MgAl2(AsO4)2(OH)2·8H2O (P-1): theory against experiment

Volume
- calculated, the RPA on the volume (on r2SCAN's orbitals): 8.6 Å³/atom
- calculated, DFT (r2SCAN): 8.5 Å³/atom
- expt.: 8.80 Å³/atom (diffraction)

Density
- calculated, derived from the RPA on the volume (on r2SCAN's orbitals): 2.52 g/cm³
- calculated, DFT (r2SCAN): 2.55 g/cm³
- expt.: 2.46 g/cm³ (maghrebite, triclinic, X-ray density from cell)